With PBEsol, we obtain for 3R-CuAlO$_{2}$ (+1.6% uniaxial strain along [11-20]) (remark: without LO-TO splitting) a highest-frequency Γ mode without LO–TO splitting of 749 cm-1. In experiments on unstrained CuAlO2 (rhombohedral delafossite, R-3m), the highest zone-centre phonon is 767.2 cm⁻¹ (Raman spectroscopy).